DFT results

* silica (SiO<sub>2</sub>) (space group P6<sub>3</sub>22, #182), ε_[0001] = +1.6%, uniaxial: r²SCAN lowest optical phonon at the zone centre (negative if imaginary) 25.26 cm⁻¹
* Sc<sub>3</sub>BiSeTe<sub>5</sub> (space group Cm, #8), biaxial ε<sub>∥</sub> = -2%, (100) plane: rVV10 lowest optical phonon at the zone centre (negative if imaginary) 43.23 cm⁻¹
* WSe3 (space group Pm-3m): r²SCAN (remark: doubtful) lowest optical phonon at the zone centre (negative if imaginary) -73.86 cm⁻¹
* Sc<sub>2</sub>CuAg (space group P4/mmm, #123): MACE-MPA-0 (machine-learned potential) lowest optical phonon at the zone centre (negative if imaginary) 93.51 cm⁻¹
* YPt2Cu (space group P4/mmm): GGA-PBEsol lowest optical phonon at the zone centre (negative if imaginary) 110.6 cm⁻¹, resistivity from phonons at 300 K (in the basal plane) 8.767 μΩ cm, resistivity from phonons at 300 K (along c) 6.237 μΩ cm, electron-phonon coupling constant λ 0.089, electrons' mean free path at 300 K 42.95 nm
* HfSnO<sub>4</sub> (space group Cmmm, #65), at 3 GPa: PET-MAD-S 1.6 (machine-learned potential) lowest optical phonon at the zone centre (negative if imaginary) 109.8 cm⁻¹, mean lattice thermal conductivity at 300 K 32.31 W/(m K), mean lattice thermal conductivity at 300 K with a single isotope of each element 32.95 W/(m K)
* LaAgSeS (space group P3m1): r²SCAN lowest optical phonon at the zone centre (negative if imaginary) 10.43 cm⁻¹
* ZnSiSb<sub>2</sub> (space group I-42d, #122): HSE lowest optical phonon at the zone centre (negative if imaginary) 59.54 cm⁻¹
* Mg4TaPN6 (space group Cm, #8): GGA-PBEsol lowest optical phonon at the zone centre (negative if imaginary) 160.7 cm⁻¹, mean electronic relative permittivity 4.933, long-wavelength refractive index (mean over directions) 2.221
* NbNi4Ga (space group C2/m): GGA-PBEsol lowest optical phonon at the zone centre (negative if imaginary) 117.9 cm⁻¹
* Mn2CuGe (space group P4/mmm): MACE-MPA-0 (machine-learned potential) lowest optical phonon at the zone centre (negative if imaginary) 137.1 cm⁻¹
* germanium ditelluride (GeTe<sub>2</sub>) (space group P2<sub>1</sub>/c, #14): LDA lowest optical phonon at the zone centre (negative if imaginary) 26.97 cm⁻¹
* In4Al3As2Sb5 (space group R3m), +3% uniaxial strain along [0001], other dimensions held: r²SCAN lowest optical phonon at the zone centre (negative if imaginary) 24.34 cm⁻¹
* PbRuTeO<sub>6</sub> (space group P312, #149): vdW-DF2 lowest optical phonon at the zone centre (negative if imaginary) 77.46 cm⁻¹
* dolomite-type SrMgC<sub>2</sub>O<sub>6</sub>, ε<sub>biax</sub> = +2% in the (0001) plane, all other strains zero: r²SCAN+D3(BJ) lowest optical phonon at the zone centre (negative if imaginary) 91.77 cm⁻¹, mean electronic relative permittivity 2.596, long-wavelength refractive index (mean over directions) 1.611, birefringence (extraordinary less ordinary index) -0.171
* HfVS2Se2 (space group C2/m): r²SCAN+rVV10 lowest optical phonon at the zone centre (negative if imaginary) 75.25 cm⁻¹
* In<sub>2</sub>Ga<sub>3</sub>P<sub>3</sub>S<sub>3</sub> (space group Pmm2, #25): MACE-MPA-0 (machine-learned potential) lowest optical phonon at the zone centre (negative if imaginary) 12.90 cm⁻¹
* LiCuInAlTe<sub>4</sub> (space group I-4, #82), ε_[110] = +3%, uniaxial: GGA-PBEsol lowest optical phonon at the zone centre (negative if imaginary) 47.20 cm⁻¹
* FrK<sub>3</sub>Br<sub>4</sub> (space group Cmmm, #65), cell parameters taken from FrK<sub>3</sub>Cl<sub>4</sub>: HSE lowest optical phonon at the zone centre (negative if imaginary) 26.33 cm⁻¹
* Sr2AuZn (space group Amm2): GGA-PBEsol lowest optical phonon at the zone centre (negative if imaginary) 73.66 cm⁻¹, electron-phonon coupling constant λ 0.247, electrons' mean free path at 300 K 10.39 nm
* corundum-type gallium oxide, ε_[1-100] = +1.5%, uniaxial: GGA-PBEsol lowest optical phonon at the zone centre (negative if imaginary) 150.1 cm⁻¹, mean electronic relative permittivity 4.470, long-wavelength refractive index (mean over directions) 2.114; vs expt.: Ga2O3 (R-3c): refractive index 2.01 (film, 269 nm, at 633 nm, spectroscopic ellipsometry); unstrained Ga2O3 (α, corundum, R-3c): electronic permittivity 3.69
* Na<sub>2</sub>ZnSiSe<sub>4</sub> (space group I-42m, #121): r²SCAN+D3(BJ) lowest optical phonon at the zone centre (negative if imaginary) 76.50 cm⁻¹, mean electronic relative permittivity 5.564, long-wavelength refractive index (mean over directions) 2.359, birefringence (extraordinary less ordinary index) 0.300
* Ta3TiW4 (space group Cmmm): GGA-PBEsol lowest optical phonon at the zone centre (negative if imaginary) 124.4 cm⁻¹, electron-phonon coupling constant λ 0.536, electrons' mean free path at 300 K 6.638 nm
* ZrNi6Al (space group P4/mmm), at 4 GPa: HSE lowest optical phonon at the zone centre (negative if imaginary) 145.5 cm⁻¹